DFT results

| crystal | symmetry | case | functional | remark | average volume per atom [Å³ per atom] | experiment |
|---|---|---|---|---|---|---|
| 4H-ZnS | - | - | PBEsol | - | 19.2 | volume 19.81 Å³/atom (4-layer polytype, diffraction) |
| rhombohedral Lu8O8H7F | R3m, no. 160 | - | PET-MAD-S 1.6+D3(BJ) (machine-learned potential) | - | 11.7 | - |
| tetragonal Cr2CaSrO8 | I-4m2, no. 119 | - | LAK | - | 14.8 | - |
| monoclinic Cu2SiSe3 | Cc, no. 9 | biaxially strained by -2.4% in the (010) plane | PET-OMat-S (machine-learned potential) | - | 20.6 | - |
| C18H4F4N4S4 | P-1 | at 3 GPa | r²SCAN+D3(BJ) | - | 10.5 | C18H4F4N4S4 (P-1) at ambient pressure: volume 12.15 Å³/atom (93 K, diffraction) |
| Mo3Pt3Co2 | Pmm2 | - | EAM (force field) | - | 14.5 | - |
| orthorhombic CTe2 | Cmce, no. 64 | pressure: 6 GPa | r²SCAN+D3(BJ) | - | 23.0 | - |
| orthorhombic CS2 | Cmce, no. 64 | - | PET-OMat-S+D3(BJ) (machine-learned potential) | - | 25.6 | - |
| trigonal PtTe2 | P-3m1, no. 164 | biaxially strained by +1% in the (0001) plane | OFR2 | - | 24.8 | unstrained PtTe2 (P-3m1): volume 24.43 Å³/atom (diffraction) |
| La5Nb2O12 | C2/m | +1.5% uniaxial strain along [100] | r2SCAN | - | 15.6 | - |
| trigonal Sn2Rh2YMg | P-3m1, no. 164 | - | HSE06 | - | 19.9 | - |
| orthorhombic GaFe2AgTe4 | Aem2, no. 39 | - | PET-OMat-S (machine-learned potential) | not the ground state | 30.0 | - |
| tetragonal NiCo5Cr2 | I4/mmm, no. 139 | - | r²SCAN+rVV10 | - | 10.9 | - |
| hexagonal Ni3W4 | P6/mmm, no. 191 | - | BEEF-vdW | - | 13.8 | - |
| trigonal Cu3Ag4Co | P3m1, no. 156 | - | PBEsol | - | 14.1 | - |
| monoclinic NbAlO4 | - | - | PBEsol | - | 11.8 | - |
| tetragonal BeCN2 | I-42d, no. 122 | biaxially strained by +1.5% in the (001) plane | HSE06 | - | 9.7 | - |
| hexagonal MnHf3Sc3TeSe | P-6, no. 174 | AFM, alternating (10-10) planes | PBEsol | - | 19.7 | - |
| orthorhombic InRuMg | Amm2, no. 38 | - | r2SCAN | - | 17.0 | - |
| SrGa6 | P4/mmm | - | rMS-RPBEl | - | 21.1 | - |
| tetragonal Co4YBaP4 | P4/mmm, no. 123 | pressure: 3 GPa | r2SCAN | - | 15.2 | - |
| orthorhombic Mg14Si5O24 | Pbam, no. 55 | biaxially strained by +2% in the (001) plane | rigid-ion Morse (force field) | - | 10.3 | unstrained Mg14Si5O24 (Pbam): volume 9.72 Å³/atom (diffraction) |
| rhombohedral Al3Cu3Ru | R3m, no. 160 | +1% [11-20] uniaxial strain | PET-MAD-S 1.6 (machine-learned potential) | - | 13.5 | - |
| trigonal Mg4S2SeTe | P3m1, no. 156 | - | PBEsol | - | 25.8 | - |
| tetragonal CdS | P42/mnm, no. 136 | - | PBEsol+D3(BJ) | - | 24.9 | CdS (F-43m): volume 24.81 Å³/atom (diffraction) |
| monoclinic B3AsSb2 | Cm, no. 8 | - | BEEF-vdW | doubtful: it relaxed to a cell whose proportions differ from the given one's by over 8% | 18.3 | - |
| LaAgZn2 | Fm-3m | - | r2SCAN | - | 20.7 | - |
| trigonal InGa5AsBi5 | P3m1, no. 156 | - | PET-MAD-S 1.6 (machine-learned potential) | - | 31.4 | - |
| trigonal NbTaZr | P3m1, no. 156 | biaxially strained by -3.6% in the (0001) plane | TPSS | - | 18.7 | - |
| Sc2TiAs3 | I4/mmm | - | PET-OMat-S (machine-learned potential) | - | 19.5 | - |
| monoclinic Ni3Pt3Mn2 | Cm, no. 8 | - | HSE06 | not the ground state | 13.9 | - |
| hexagonal MoGe2 | P6222, no. 180 | - | SCAN | - | 14.9 | MoGe2 (Pnma): volume 15.65 Å³/atom (diffraction) |